{"formula": "MnAuO₂", "sg": "C2/m", "xc": "GGA-PBEsol", "calculated lowest direct bandgap [eV]": 0.58}
{"formula": "V₃(BO₃)₂", "sg": "R3̄", "xc": "HSE", "calculated lowest direct bandgap [eV]": 3.96, "volumetric mass density [g/cm3]": 4.26, "decomposition energy (negative if stable) [meV atom⁻¹]": 11}
{"formula": "BaNb₂O₆", "sg": "Pbam", "xc": "HSE", "calculated lowest direct bandgap [eV]": 4.63, "calculated band gap including spin-orbit coupling [eV]": 4.08, "experiment": "BaNb2O6 (C2221): band gap 3.84 eV (powder, diffuse reflectance)"}
{"formula": "Hf₃Pt₂CuInGe₂", "sg": "P3m1", "xc": "HSE", "calculated lowest direct bandgap [eV]": 1.44, "calculated band gap including spin-orbit coupling [eV]": 0.82}